Computed values

Compound; Space group; Case; Theory; Remark; Result; experiment
TiGeBr6; C2; -; HSE06+D3; -; calculated energy band gap 1.8 eV; -
ordered Ba2Cd0.5Zn0.5P2; I222; -; r2SCAN+rVV10; -; "crystal density 4.82 g/cm^3; formation energy ΔE_cp relative to the most competing phases 30 meV per atom; cohesive energy per atom 3.68 eV/atom"; -
Li4GeO4; Cmcm; ion: Li, by: vacancy, directions: 1; a learned potential (on structures that it relaxed and DFT didn't); -; Li vacancy migration barrier along the lowest-energy path (machine-learning potential) 0.45 eV; -
FeScIrO6; P42nm; -; r2SCAN+U; -; magnetization M 0.2 μ_B/atom; -
FeMoF6; P4/m; -; r2SCAN with spin-orbit coupling in second variation; -; orbital moment m_L of the most magnetic atom calculated with r²SCAN 0.029 Bohr magnetons; -
CoNbCl6; P312; -; r2SCANh; -; "energy gap at the r²SCANh level 1.17 eV; r²SCANh direct–fundamental gap difference 0.01 eV"; -
SbBr3; R-3; non-spin-polarized; r2SCAN+rVV10; -; "crystal density 4.25 g/cm^3; cohesive energy per atom 2.46 eV/atom"; SbBr3 (phase not stated): density = 4.35 g/cm³ (298 K), cohesive energy = 2.25 eV per atom (heats of formation)
AlCmO3; R-3c; -; PBEsol, harmonic; -; "PBEsol frequency of the lowest zone-center optical mode (imaginary given as negative) 38 cm⁻¹; PBEsol wavenumber of the highest mode at q = 0 with no LO-TO correction 744 cm⁻¹; PBEsol-calculated frequency of the lowest-lying cell-doubling phonon (negative for an unstable mode) 51 cm⁻¹; largest imaginary phonon frequency from PBEsol (shown as negative, 0 if none) 0 cm⁻¹; highest phonon frequency calculated with PBEsol 746 cm⁻¹; mean vibrational frequency calculated with the PBEsol functional 365 cm⁻¹"; -
La5OsS3Cl; Cm; non-spin-polarized; DFT (r2SCAN); -; "shear modulus of elasticity 30 GPa; Young's modulus E 77 GPa"; -
NbReSi; P-62m; -; DFT (PBE); -; E_form -0.5 eV/atom; -
BaSrZr2O6; P4/mmm; -; DFT (r2SCAN); -; V/N 15 Å3/atom; -
NaNiFeF6; R3; -; r2SCAN+U; -; E_form -2.6 eV/atom; -
TlAuTe3; C2/c; -; hybrid DFT (HSE06); -; calculated E_g (direct) 1.34 eV; -
Ca2AuH3; P-3m1; -; DFT (r2SCAN); -; V/N 15 Å3/atom; -
LiPt6B; R-3; -; DFT (r2SCAN); -; "crystal density 17.33 g/cm^3; formation energy ΔE_cp relative to the most competing phases 94 meV per atom; cohesive energy per atom 5.50 eV/atom; total density of states (TDOS) at E_F 0.72 per eV per atom"; -
RbAu; P6_3/mmc; -; DFT (PBE); -; V/N 45 Å3/atom; RbAu (Pm-3m): volume = 34.64 Å³/atom (diffraction)
HgVF6; P-1; -; r2SCAN+rVV10; the magnetic order is undecided; magnetization M 0.0 μ_B/atom; -
RbSrBr3; Pnma; -; DFT (r2SCAN); -; E_form -2.3 eV/atom; -
Cs2MnS2; Ibam; -; r2SCAN+rVV10; -; E_form -1.4 eV/atom; -
Hg7O6Cl2; P-1; -; r2SCAN+D4; -; crystal density 9.24 g/cm^3; -
LiYS2; R-3m; -; r2SCAN+rVV10; -; "crystal density 3.30 g/cm^3; formation energy ΔE_cp relative to the most competing phases -51 meV per atom; cohesive energy per atom 5.17 eV/atom"; -
BaMnS2; Cmcm; -; PBEsol+DMFT at 600 K, paramagnetic; -; "max. local √⟨m_z²⟩ (DMFT) 4.71 Bohr magnetons; largest long-time local moment (z component, paramagnetic DMFT) 4.7 Bohr magnetons; DMFT band gap in the paramagnetic phase 1.9 eV"; -
Ba2PdO3; Immm; -; r2SCAN+rVV10; -; "crystal density 6.88 g/cm^3; formation energy ΔE_cp relative to the most competing phases -67 meV per atom; cohesive energy per atom 5.16 eV/atom"; -
Cs2Au2SeS; Amm2; -; DFT (r2SCAN); -; E_form -0.9 eV/atom; -
LaY2Ir7B2; R-3m; -; DFT (r2SCAN); -; incompressibility 219 GPa; -
KVO3; C2/m; -; r2SCAN+U; -; magnetization M 0.0 μ_B/atom; -
YBC4; I4_1/amd; -; DFT (r2SCAN); -; V/N 10 Å3/atom; -
Li2BC5; P2/m; -; DFT (PBE); -; "crystal density 2.23 g/cm^3; formation energy ΔE_cp relative to the most competing phases 17 meV per atom; cohesive energy per atom 6.23 eV/atom; total density of states (TDOS) at E_F 0.13 per eV per atom"; -
NaSbTeSe; P212121; gap: HSE06, wavelength: 589, thickness: 500; HSE06 (with r2SCAN's spin-orbit coupling added); -; "calculated E_gap with SO coupling 0.78 eV; calculated lowest direct gap minus fundamental gap (SOC included) 0.01 eV"; -
FrCs3Cl4; Im-3m; -; hybrid DFT (HSE06); -; calculated energy band gap 6.5 eV; -
MgTi2H6; P-3m1; -; DFT (PBE); -; magnetization M 0.0 μ_B/atom; -
alpha-PbF2; Pnma; -; r2SCAN+rVV10; -; V/N 16 Å3/atom; volume = 15.91 Å³/atom (diffraction)